Computed values

- BaCdPF (100) (space group #129), t_film = 13.1 Å: PBE ionization potential 3.66 eV
- 2H-SiC (space group P63mc), (10-10) surface, 13.3 Å film, hydrogen-capped: PBEsol ionization potential 4.94 eV
- ordered Cd0.5Hg0.5S (100) (space group #31), t_film = 6.2 Å: PBEsol ionization potential 5.95 eV
- LaSiGeTaO8 (100) (space group #119), t_film = 3.5 Å: PBE ionization potential 6.65 eV
- Sn2SSe (space group R-3m), (11-20) surface, 4.1 Å film: optB86b-vdW ionization potential 4.96 eV
- KAlF4 (100) (space group #119), t_film = 18.3 Å: PBE ionization potential 8.87 eV
- brookite TiO2 (space group Pbca), (010) surface, 13.9 Å film: HSE06 ionization potential 8.90 eV [experimental value: TiO2 (anatase, I41/amd): ionisation energy = 7.3 eV (valence band maximum relative to vacuum)]
- Pb2Si3C5 (100) (space group #5), t_film = 15.0 Å: r²SCAN+rVV10 ionization potential 4.17 eV
- Ni2O3 (space group R-3c), (0001) surface, 6.6 Å film: PBE ionization potential 5.28 eV
- Sb2Se3 (space group #62), isolated sheet, 2-layer: HSE06 ionization potential 5.32 eV [experimental value: Sb2Se3 (orthorhombic, Pbnm setting, Pnma): ionisation energy = 5.13 eV ((100) face, XPS valence band edge and secondary electron cut-off)]
- diamond-cubic Ge (111), 13.3 Å slab, dangling bonds saturated with H: PBE ionization potential 4.47 eV
- Ge3Sn (space group P21/m), (010) surface, 6.2 Å film, hydrogen-capped: r2SCAN ionization potential 5.14 eV